Simulation summary

[vdW-DF-cx] bismuth telluroiodide (space group P-3m1, trigonal): volume = 37.4 Å³ per atom
[r²SCAN+D4] demicheleite-(I) (BiSI) (space group Pnma): calculated band gap = 2.13 eV [experiment: band gap 1.5 eV (powder, room-temperature diffuse reflectance)]
[GGA-PBEsol] Au3Cd (space group Pm-3m, cubic): resistivity at 300 K of a square wire 8 nm wide = 16.6 μΩ cm
[HSE] ordered W0.5Mo0.5Se2 (space group P-6m2, hexagonal): assured density-of-states mass of the holes in HSE06 = 0.75 mₑ, mean hole mass within the layers in HSE06 = 0.59 mₑ
[rev-vdW-DF2] Hg3GeF6 (space group C2/m, monoclinic): energy of formation = -1.76 eV per atom
[rev-vdW-DF2] ZrPI (space group C2/m): energy of formation = -0.94 eV per atom
[r²SCAN+rVV10] sodium trifluoroberyllate (space group R-3c, rhombohedral): net moment = 0.00 μB per atom
[r²SCAN+rVV10] RbNaBr2 (space group Fd-3m): calculated band gap = 4.74 eV
[r²SCAN+rVV10] ScZnGa (space group P63mc): share of sunlight that a flat surface absorbs = 45 %, plasmonic quality −ε1/ε2 at 1550 nm = 0.00, reflectance at 1550 nm = 55 %, contrast of the reflectance between polarisations at 1550 nm = 1 points
[a learned potential, quasi-harmonic to first order, on a structure that the potential relaxed and DFT didn't] Cu2HgIn3 (space group Pmma): mean linear thermal expansion at 300 K by a learned potential = 19.8 10⁻⁶/K, mean Grüneisen parameter at 300 K by a learned potential = 2.08, thermal pressure coefficient at 300 K by a learned potential = 4.14 MPa/K, thermal expansion along a at 300 K by a learned potential = 20.1 10⁻⁶/K, thermal expansion along b at 300 K by a learned potential = 19.8 10⁻⁶/K, thermal expansion along c at 300 K by a learned potential = 19.5 10⁻⁶/K
[r²SCAN+rVV10, from the Fermi surface] KCu4P2 (space group R-3m, rhombohedral): mean plasma frequency = 4.10 eV
[r²SCAN, of the electrons alone, at long wavelengths] PbTeO3 (space group P21/c): refractive index = 2.131, birefringence = 0.133 [experiment: PbTeO3 (plumbotellurite, α, orthorhombic): refractive index 2.23 (at 589 nm)]